Formula; Symmetry; System; Functional; Remark; Result; experiment
cubic Co₂NiGe; Fm3̄m, #225; -; GGA-PBEsol; -; volume 11 Å³/atom; -
CaSrTi2O6; Pmm2; -0.5% biaxial strain in the (001) plane; r²SCAN; -; electron effective mass 0.65 m_e; -
TlBiO3; Pbcm; on the lattice of TlVO3; GGA-PBEsol; -; lowest zone-center optical phonon frequency (negative if imaginary) -169.0 cm-1; -
Fe3Co4PtPd4; Pmm2; -2.25% biaxial strain in the (010) plane; MACE-MPA-0 (machine-learned potential); -; volume 13 Å³/atom; -
tetragonal CdCaF₄; P4/nmm, #129; -; PBE+D3(BJ); -; volume 15 Å³/atom; -
tetragonal Ni₂SrAs₂; I4/mmm, #139; +2% (001) biaxial strain; GGA-PBE; -; lattice strain Δd/d_0 of the (001) planes -3.679 %; -
tetragonal B₂PN; P4̄m2, #115; -; r²SCAN; -; reciprocal of the direction-averaged inverse hole effective mass 0.274 m_e; -
trigonal Bi₂Pb₂Ca; P3̄m1, #164; -; PET-OMAD-S (machine-learned potential); -; lowest zone-center optical phonon frequency (negative if imaginary) 33.53 cm-1; -
tetragonal Ga₂BiLaO₆; P4/mmm, #123; at 12 GPa; mBJ; doubtful; electron effective mass 0.73 m_e; -
CsCl-type LaMg; -; -; PET-OMat-S (machine-learned potential); -; volume 31 Å³/atom; volume 31.05 Å³/atom (diffraction)
orthorhombic VTi₄CN₄; Immm, #71; +1.6% (001) biaxial strain; r²SCAN; -; "cell parameter a 3.038 angstrom; unit-cell edge length b 4.283 angstrom; cell parameter along the c axis 14.85 angstrom; ρ_calc 5.335 g/cm³; ⟨d_NN⟩ 2.114 angstrom; shortest bond length from N to its first coordination sphere 2.114 angstrom"; -
orthorhombic TiZrSrBaO₆; Pmm2, #25; +4.5% (001) biaxial strain; rigid-ion Morse (force field); doubtful; "strain-induced change in total energy 52.72 meV atom⁻¹; mean in-plane stress (negative in compression) 12.46 GPa"; -